Calculated properties

[PET-OMAD-S (machine-learned potential)] hexagonal diamond Si (space group P63/mmc), +3% biaxial strain in the (10-10) plane: volume = 21 Å³ per atom [lab value: unstrained Si (Fd-3m): volume = 20.02 Å³/atom (diffraction)]
[EAM (force field)] dhcp Pd: volume = 15 Å³ per atom [lab value: Pd (Fm-3m): volume = 14.71 Å³/atom (diffraction)]
[MS-PBEl] AlB2-type ZrB2: volume = 10 Å³ per atom [lab value: volume = 10.18 Å³/atom (diffraction)]
[r²SCAN] RbTaF6 (space group Fm-3m), +2% uniaxial strain along [111]: volume = 26 Å³ per atom
[r²SCAN] Zr6Zn4InSn (space group I4/mmm): volume = 20 Å³ per atom
[MACE-MPA-0 (machine-learned potential)] Ba2SrMn2O8 (space group R-3m), -1.5% biaxial strain in the (0001) plane: volume = 15 Å³ per atom
[GGA-PBEsol] Zn2Sn3O8 (space group C2/m): volume = 12 Å³ per atom
[GGA-PBEsol] W2Mo2Si5Ge3 (space group I4mm): volume = 14 Å³ per atom